Crystal, Space group, Case, Theory, Remark, Result, expt.
ordered AlP0.25As0.75, "Pmm2, No. 25", -, GFN1-xTB (tight binding), without LO-TO splitting, highest optical phonon frequency at Γ 404 cm^-1, -
hexagonal close-packed Ag, -, hexagonal close-packed starting structure, PBE, doubtful: it includes the strain energy of another functional's geometry, ΔE relative to P63/mmc 2.46 meV atom⁻¹, -
SnSi2O6, "C222, No. 21", -, PET-OMAD-S (machine-learned potential), -, average volume per atom 16 Å³/atom, -
BaSnF6, R-3, -0.75% biaxial strain in the (0001) plane, PET-OMAD-S (machine-learned potential), -, average volume per atom 14 Å³/atom, -
ordered Ge1.5Si1.5N4, "C2, No. 5", "ε = +1% along [100], all other strain components zero", PBE, -, calculated direct band gap 2.755 eV, -
HfWSi2, "P4/mmm, No. 123", -, PBE, -, density ρ 10.88 g/cm³; mean nearest-neighbour distance 2.682 Å; lattice parameter a 3.143 Å; c 6.470 Å; mean W-site bond distance (CN = 12) 2.787 Å, -
TaZr2N3, "I4/mmm, No. 139", +3% [100] uniaxial strain, r2SCAN, -, DOS near EF (about ±0.2 eV) 0.365 states/eV per atom; uniaxial tensile stress (negative in compression) 8.660 GPa, -
B2 AlRu, -, -, vdW-DF-cx, -, average volume per atom 13 Å³/atom, volume 13.39 Å³/atom (diffraction)
ordered Ge0.2Si0.8, "R3m, No. 160", -, SCAN, -, direction-averaged hole mass mh (harmonic mean) 0.202 m_e, -
Hf3ZrN4, Cmmm, -1% biaxial strain in the (001) plane, PBE, -, DOS near EF (about ±0.2 eV) 0.312 states/eV per atom; E(ε) − E(0) 3.966 meV atom⁻¹; average of the two in-plane principal stresses (tension taken as positive) -5.356 GPa, -
Ta4GeC3, P-43m, -, revTPSS, doubtful: it includes the strain energy of another functional's geometry, E_form 0.2 eV/atom, -
ScGaP2, "R-3m, No. 166", -, r2SCAN+rVV10, -, calculated bandgap energy 0.0 eV, -
SiC, "P-6m2, No. 187", -, PBE+D3, doubtful: it includes the strain energy of another functional's geometry, ΔE relative to Cm 420.6 meV atom⁻¹, -
LiMg6GaO8, P4/mmm, +1% uniaxial strain along [110], CHGNet 0.3.0 (machine-learned potential), -, average volume per atom 10 Å³/atom, -
BiMn2VO7, "Cm, No. 8", ε_biax = +1% in the (001) plane, PBE, -, calculated bandgap energy 0.6 eV, -
gamma-Ge3N4, "Fd-3m, No. 227", +1.5% biaxial (001) strain at constant perpendicular cell length, PBEsol, -, lowest ω_opt(Γ) (< 0 if imaginary) 138.7 cm^-1, -
Co2Ni3Cu3, "P4mm, No. 99", ε_biax = +2% in the (110) plane, PBEsol, doubtful, magnetic moment 0.6 Bohr magnetons per atom, -
Ti3MoN2, "Imm2, No. 44", -0.75% [010] uniaxial strain, PET-OMAD-S (machine-learned potential), -, average volume per atom 12 Å³/atom, -
ordered AlP0.8As0.2, "R3m, No. 160", -, LDA, -, average volume per atom 21 Å³/atom, -
VTaSi2, "Pmmm, No. 47", -, PBE, -, bulk modulus K 176 GPa, -
MgSnZn2O4, "Pm, No. 6", -, PBEsol, -, electron effective mass m* 0.40 m_e, -
ordered In0.8Ga0.2Sb, "R3m, No. 160", at 6 GPa, PBE, -, volumetric strain -11.23 %, -
Ba2MnCrO6, P4/mmm, -, LDA+U, not the ground state, DOS near EF (about ±0.2 eV) 0.434 states/eV per atom; spin polarization near EF 98.48 %; maximum site-projected spin moment 3.060 μB, -
V2GeO4F2, "Pnma, No. 62", -, PBEsol, -, maximum site-projected spin moment 1.457 μB, -